Simulation summary

hexagonal NbSe in P6_3/mmc | vdW-DF3-opt1 | volume per atom: 18 A^3/atom
orthorhombic PdGe in Cmcm | PET-MAD-S 1.6 (machine-learned potential) | volume per atom: 17 A^3/atom; vs observed: PdGe (Pnma): volume = 15.75 Å³/atom (diffraction)
monoclinic MnV5B8 in C2, -0.5% biaxial strain in the (100) plane | GGA-PBEsol | volume per atom: 8 A^3/atom
monoclinic Rh3ReAs4 in Pm | r2SCAN meta-GGA | shortest Rh–neighbor distance in the first coordination shell: 2.452 angstrom | first-shell Rh bond distance (max.): 3.070 angstrom
hexagonal HfZrSbAs in P-6m2 | mBEEF | near-Fermi-level density of states (DOS, window half-width ≈ 0.4 eV): 0.273 states/eV per atom
Hf2TaMoGe2 in Pmc21 | OFR2 | theoretical energy band gap: 0.0 eV
orthorhombic Li7Cu in Pmmm | PET-OMat-S (machine-learned potential) (remark: doubtful: it relaxed to a cell whose proportions differ from the given one's by over 8%) | wavenumber of the lowest-lying optical phonon at the Brillouin zone centre (negative if imaginary): 28.83 cm⁻¹
rhombohedral Fe4CoSn2 in R-3m, at 6 GPa | SevenNet-0 (machine-learned potential) | volume per atom: 13 A^3/atom
ScGe2 in Cmcm | HISS | volume per atom: 18 A^3/atom
Sc6In2N in Fm-3m | HSE12 | near-Fermi-level density of states (DOS, window half-width ≈ 0.2 eV): 0.670 states/eV per atom
trigonal CsSnBiBr6 in P-31m | SCAN (remark: doubtful: it includes the strain energy of another functional's geometry) | formation energy from the elements: -1.1 eV per atom
MnFe3Pt in I4mm | PET-OMat-S (machine-learned potential) | elastic stiffness c44: 94.77 GPa | Poisson's ratio ν_H in the Hill approximation: 0.305 | longitudinal sound velocity v_l (polycrystalline): 4.314 km s⁻¹ | transverse elastic wave velocity in the polycrystal: 2.286 km s⁻¹ | elastic-constant Debye temperature T_D: 324.5 K